Simulation summary

## Mg₃GaC [Pm-3m]
DFT-PBEsol results
DOS within ~0.2 eV of E_F: 0.333 states/eV per atom
Hill-averaged shear modulus G_H: 46.26 GPa
Young's modulus (Voigt–Reuss–Hill average): 113.0 GPa
elastic stiffness c11: 136.4 GPa
elastic stiffness c12: 33.32 GPa
elastic stiffness c44: 43.02 GPa

## TiVSi₄ [Amm2]
DFT (LDA) results
DOS within ~0.2 eV of E_F: 0.503 states/eV per atom

## face-centered cubic niobium metal
RPBE results
DOS within ~0.2 eV of E_F: 1.538 states/eV per atom
mean magnitude of the group velocity on the Fermi surface: 4.830 10⁵ m/s

## antiperovskite CdCNi3 [Pm-3m]
LAK results
DOS within ~0.2 eV of E_F: 0.821 states/eV per atom

## WMo [Imma], initial structure: Imma
DFT (LDA) results
DOS within ~0.2 eV of E_F: 0.534 states/eV per atom
mean magnitude of the group velocity on the Fermi surface: 7.591 10⁵ m/s

## Cu₆InSn [P4/mmm], biaxial ε_∥ = -1%, (001) plane
DFT-PBE results
DOS within ~0.2 eV of E_F: 0.299 states/eV per atom
mean biaxial stress (tension positive): -1.527 GPa

## Ta2ReMoP4 [Pmm2]
r2SCAN+rVV10 results
DOS within ~0.2 eV of E_F: 0.478 states/eV per atom

## WVS2Te2 [P-6m2], on the lattice of WMoS2Te2
DFT-PBEsol results
DOS within ~0.2 eV of E_F: 0.416 states/eV per atom
spin polarization near E_F: -33.25 %
largest single-site spin moment (m_max): 0.699 μB

## SiGe [Iba2]
DFT-PBEsol results
DOS within ~0.2 eV of E_F: 0.148 states/eV per atom

## InGaNAs [R3m]
DFT-PBEsol results
DOS within ~0.2 eV of E_F: 0.303 states/eV per atom

## cubic lanthanum dihydride, initially I4/mmm
PBEsol+SOC results
DOS within ~0.2 eV of E_F: 0.318 states/eV per atom
mean magnitude of the group velocity on the Fermi surface: 5.073 10⁵ m/s

## WSiC₂ [P3m1], sheared by +1.5% between the [1-100] and [0001] axes
DFT-PBE results
DOS within ~0.2 eV of E_F: 0.334 states/eV per atom

## Mn₂Co₂N [Cmmm], uniaxial [100] strain of +1%
DFT-PBE results
DOS within ~0.2 eV of E_F: 0.730 states/eV per atom
largest single-site spin moment (m_max): 2.514 μB
total energy per atom referenced to zero strain: 0.572 meV/atom
uniaxial tensile stress (negative in compression): 1.605 GPa

## Y2CrMnO6 [P-6m2]
DFT (LDA) results
DOS within ~0.2 eV of E_F: 0.275 states/eV per atom
spin polarization near E_F: 95.89 %
largest single-site spin moment (m_max): 3.574 μB

## NiCo₅Pd₂ [P3m1], biaxial ε_∥ = +3%, (0001) plane
WC results
DOS within ~0.2 eV of E_F: 1.004 states/eV per atom
spin polarization near E_F: -59.74 %
largest single-site spin moment (m_max): 1.820 μB

## LaCu₂Si₂ [I4/mmm], [110] axis strained by +4.5%, remaining dimensions unchanged
DFT-r2SCAN results
DOS within ~0.2 eV of E_F: 0.286 states/eV per atom
uniaxial tensile stress (negative in compression): 7.093 GPa

## bcc iron [Im-3m]
WC results
DOS within ~0.2 eV of E_F: 0.967 states/eV per atom
mean magnitude of the group velocity on the Fermi surface: 4.047 10⁵ m/s
spin polarization near E_F: 46.34 %
largest single-site spin moment (m_max): 2.177 μB
lab value: ordered moment = 2.22 μB (bcc, for Fe, polarised neutron diffraction)

## Zr₂NTe [Pmm2]
RPBE results
DOS within ~0.2 eV of E_F: 0.591 states/eV per atom

## PtCo₂Si₆ [Immm]
DFT-PBEsol results
DOS within ~0.2 eV of E_F: 0.300 states/eV per atom

## Ba2RuSnO6 [P4/mmm], +2% uniaxial strain along [100], other dimensions held
revTPSS results
DOS within ~0.2 eV of E_F: 0.269 states/eV per atom
spin polarization near E_F: -74.44 %
largest single-site spin moment (m_max): 1.503 μB

## Co6CuAl [P4/mmm]
DFT-PBEsol results
DOS within ~0.2 eV of E_F: 1.364 states/eV per atom
spin polarization near E_F: -78.81 %
largest single-site spin moment (m_max): 1.628 μB

## WMo₂ReSe₈, isolated sheet
optB86b-vdW results
DOS within ~0.2 eV of E_F: 0.410 states/eV per atom

## WMoSi₄ [C2/m], (001) plane strained biaxially by +2%, remaining dimensions unchanged
PW91 results
DOS within ~0.2 eV of E_F: 0.099 states/eV per atom

## ZnGe2SiO5 [P3m1]
DFT (LDA) results
DOS within ~0.2 eV of E_F: 0.113 states/eV per atom

## ScAuGa [P6₃mc]
DFT-PBE results
DOS within ~0.2 eV of E_F: 0.597 states/eV per atom

## SrBeTiPb2 [P4/nmm]
DFT-PBEsol results
DOS within ~0.2 eV of E_F: 0.636 states/eV per atom
spin polarization near E_F: -13.33 %
largest single-site spin moment (m_max): 0.869 μB

## NbMoCN [P3m1]
DFT-PBEsol results
DOS within ~0.2 eV of E_F: 0.294 states/eV per atom
mean magnitude of the group velocity on the Fermi surface: 3.435 10⁵ m/s

## Co₂NiAg [P3m1], uniaxial [0001] strain of -1%
DFT-PBEsol results
DOS within ~0.2 eV of E_F: 1.081 states/eV per atom
spin polarization near E_F: -69.38 %
largest single-site spin moment (m_max): 1.666 μB
total energy per atom referenced to zero strain: 1.014 meV/atom
uniaxial tensile stress (negative in compression): -2.612 GPa

## Li₄AgInPb₂ [R-3m]
DFT-PBEsol results
DOS within ~0.2 eV of E_F: 0.324 states/eV per atom

## L10 CoPt [P4/mmm], at 4.5 gigapascals
DFT-PBE results
DOS within ~0.2 eV of E_F: 1.047 states/eV per atom
mean magnitude of the group velocity on the Fermi surface: 4.008 10⁵ m/s
spin polarization near E_F: -61.14 %
largest single-site spin moment (m_max): 1.823 μB
lab value: CoPt (P4/mmm): ordered moment = 1.7 μB (for Co, on a powder)

## CdGeCO [R3m], lattice fixed to that of SnGeCO
DFT-PBEsol results
DOS within ~0.2 eV of E_F: 0.512 states/eV per atom
mean magnitude of the group velocity on the Fermi surface: 3.116 10⁵ m/s

## NbTiSi₄ [F222], at 2.5 gigapascals
DFT-PBEsol results
DOS within ~0.2 eV of E_F: 0.258 states/eV per atom